DFT results

wurtzite-stannite Cu2CdSiS4 (at 7.5 GPa) was studied in PET-OMat-S (machine-learned potential), where its cell volume per atom equals 18 Å^3/atom. As measured, Cu2CdSiS4 (Pmn21) at ambient pressure has a volume of 19.24 Å³/atom (diffraction).
Sc4AgZn2Al (C2/m) (C2/m order) was studied in PET-MAD-S 1.6 (machine-learned potential), where its formation energy from the elements equals -0.4 eV/atom.
YLuBi2 (P4/mmm, no. 123) was studied in PET-OMat-S (machine-learned potential), where its lowest ω_opt(Γ) (< 0 if imaginary) equals 39.71 cm-1.
RaCr2Bi2 (I4/mmm, no. 139) (+2% biaxial strain in the (110) plane) was studied in HSE, where its electronic DOS in a window of about ±0.2 eV centered on the Fermi energy equals 0.345 states/eV per atom and its largest local magnetic moment (spin contribution) equals 3.954 μB.
ordered Sr0.25Ca0.75Cu (P3m1, no. 156) was studied in BLYP, where its electronic DOS in a window of about ±0.2 eV centered on the Fermi energy equals 0.563 states/eV per atom.
UMn2Ge2 (I4/mmm, no. 139) (+3.6% biaxial strain in the (001) plane, other dimensions held) was studied in r²SCAN, where its electronic DOS in a window of about ±0.2 eV centered on the Fermi energy equals 0.600 states/eV per atom, its spin polarization around the Fermi energy equals -6.96 % and its largest local magnetic moment (spin contribution) equals 3.869 μB.
TiRhCu2Ni2 (Imm2, no. 44) was studied in PET-OMat-S (machine-learned potential), where its formation energy from the elements equals -0.2 eV/atom.
Within rev-vdW-DF2, Co3InSn2 (P4mm, no. 99) is found to have an electronic DOS in a window of about ±0.2 eV centered on the Fermi energy of 0.917 states/eV per atom, a spin polarization around the Fermi energy of -42.26 % and a largest local magnetic moment (spin contribution) of 1.513 μB.
Within r²SCAN, ordered Pb2MgSe2.5Te0.5 (P-3m1, no. 164) (-1.2% biaxial strain in the (11-20) plane) is found to have a calculated Eg^dir of 0.733 eV.
NbNiSi (Imma, no. 74) was studied in r²SCAN, where its cell volume per atom equals 13 Å^3/atom.
Within GAM, Sr3V2Se7 (I4/mmm) is found to have a magnetic moment of 0.2 μB/atom.
TlRuCrO6 (P312, no. 149) was studied in GGA-PBEsol, where its magnetic moment equals 0.1 μB/atom.
Within AM05, ordered HgTe0.5S0.5 (P1, no. 1) is found to have a calculated Eg^dir of 0.807 eV.
Within r2SCAN+D3(BJ), Hf3SSeTe4 (P3m1, no. 156) (at 2 GPa) is found to have an electronic DOS in a window of about ±0.2 eV centered on the Fermi energy of 0.170 states/eV per atom.
ordered Ga0.625Al0.375Te0.375Se0.625 (P3m1, no. 156) (at 0.5 GPa) was studied in GW (G0W0@r2SCAN), where its calculated VBM–CBM gap equals 1.4 eV.
Within HSE, SrHfPb2O6 (P4mm) is found to have a mass per unit volume of 8.809 g/cm³, an average nearest-neighbor distance of 2.171 Å, a unit-cell parameter a of 4.146 Å, a c-axis length of 8.516 Å and an average nearest-neighbor distance at the 12-coordinate Sr site of 2.939 Å.
Within LMBJ, Mg3In2O6 (R3m, no. 160) (remark: doubtful) is found to have a hole effective mass (harmonic mean over directions) of 2.916 m_e.
Within SCAN, Hg5Sn2S7 (C2/m, no. 12) (at 2 GPa) is found to have a calculated VBM–CBM gap of 0.0 eV.
Within r²SCAN, Cd2Hg4S3Se3 (Cm, no. 8) (-0.8% biaxial strain in the (100) plane) is found to have a distance from cadmium to the furthest atom in its first coordination sphere of 2.650 Å and a strain perpendicular to the (100) plane of 1.218 %.
AgNi8In3 (R3m, no. 160) was studied in r²SCAN, where its unit-cell parameter a equals 4.836 Å, its c-axis length equals 23.69 Å, its mass per unit volume equals 9.571 g/cm³, its average nearest-neighbor distance equals 2.533 Å, its d_min(Ni–first shell) equals 2.403 Å and its distance from nickel to the furthest atom in its first coordination sphere equals 2.433 Å.
Within r²SCAN, K7In5Sb4O16 (P2, no. 3) is found to have a cell volume per atom of 18 Å^3/atom.
Within GGA-PBEsol, YNiO2 (P4/mmm) (on the lattice of LaNiO2) is found to have a c12 of 134.9 GPa, a c13 of 10.74 GPa, a c33 of 182.5 GPa, a c44 of 14.82 GPa and a Poisson's ratio (Voigt–Reuss–Hill average) of 0.320.
Within PET-OMat-S (machine-learned potential), CoNi4Si10 (C2/m, no. 12) is found to have a formation energy from the elements of -0.4 eV/atom.
Within HSE, UPdSb2 (P4/nmm, no. 129) is found to have a magnetic moment of 0.0 μB/atom.
Within GW (G0W0@PBEsol), InAl5P2As4 (Cm, no. 8) is found to have a calculated VBM–CBM gap of 1.7 eV.
MgTaCo2 (Fm-3m) was studied in LDA, where its magnetic moment equals 0.0 μB/atom.
ordered Cd0.2Zn0.8Se0.6Te0.4 (Cm, no. 8) (-0.8% biaxial strain in the (001) plane) was studied in SevenNet-0 (machine-learned potential), where its cell volume per atom equals 27 Å^3/atom.
Within evGW@r2SCAN, Cs2PbF6 (Fm-3m, no. 225) (on the lattice of Cs2SnF6) is found to have a calculated Eg^dir of 8.605 eV.
CsMg2Zn2As3 (Pmmm, no. 47) was studied in r2SCAN+D3(BJ) (remark: doubtful: it includes the strain energy of another functional's geometry), where its formation energy from the elements equals -0.6 eV/atom.
Within PET-OMAD-S (machine-learned potential), Ti3Si5C8 (P3m1, no. 156) is found to have a formation energy from the elements of -0.1 eV/atom.
LaPt2As (I-42d, no. 122) was studied in GGA-PBEsol, where its formation energy from the elements equals -0.7 eV/atom.
Within GGA-PBEsol, Sr2Mn3Bi2O2 (I4/mmm, no. 139) (spins ferromagnetic) is found to have an electronic DOS in a window of about ±0.4 eV centered on the Fermi energy of 0.576 states/eV per atom, a spin polarization around the Fermi energy of -8.39 % and a largest local magnetic moment (spin contribution) of 3.767 μB.